Simulation summary

crystal & space group & system & functional & calculated band gap [eV] & experiment \\
\hline
TiSi2N4 & I-42d & - & DFT-PBE & 2.1 & - \\
Mo$_{2}$RuIrO$_{8}$ & Cmmm & - & LAK & 0.0 & - \\
GeSi$_{2}$O$_{6}$ & C2 & - & HSE06@PBE & 6.7 & - \\
TiGeSiO$_{6}$ & P2 & under uniaxial strain of -2% in the [010] direction & DFT-HSE06 & 6.1 & - \\
lithium hexachloroniobate & R$\bar{3}$ & under uniaxial strain of -2.4% in the [0001] direction & DFT-HSE06 & 3.0 & - \\
K$_{4}$P$_{3}$Br$_{3}$ & Cm & under 1.5 GPa pressure & HSE06@PBE & 2.3 & - \\
Ga4PAs3 & P-43m & - & DFT-r2SCAN & 1.3 & Ga4PAs3 (alloy, F-43m): band gap 1.72 eV (film, photoluminescence) \\
hexagonal perovskite cesium magnesium chloride & - & ε$_{biax}$ = +1% in the (0001) plane, all other strains zero & DFT-PBE & 5.1 & unstrained CsMgCl3 (P63/mmc): band gap 8.5 eV \\
IrCuAl$_{2}$ & P4mm & - & LDA (VWN) & 0.0 & - \\
HfPtS$_{2}$Se$_{2}$ & - & sheet & DFT-PBE & 0.5 & - \\
wurtzite aluminum arsenide & P6$_{3}$mc & - & r2SCAN+rVV10 & 2.1 & AlAs (F-43m): band gap 2.16 eV (approximate) \\
InAl$_{2}$P$_{3}$ & Imm2 & keeping the InAl$_{2}$As$_{3}$ lattice & DFT-PBE & 1.2 & - \\
ZrPtSe$_{4}$ & P2/m & +2.25% shear deformation between [001] and [010] & r2SCAN0 & 1.1 & - \\
bismuth telluride & - & sheet & HSE06@PBE & 1.4 & - \\
wurtzite aluminum phosphide & - & - & GW (G0W0@PBE) & 2.8 & AlP (F-43m): band gap 2.45 eV (300 K) \\
ilmenite-type zinc metasilicate & - & - & r2SCAN+rVV10 & 4.2 & - \\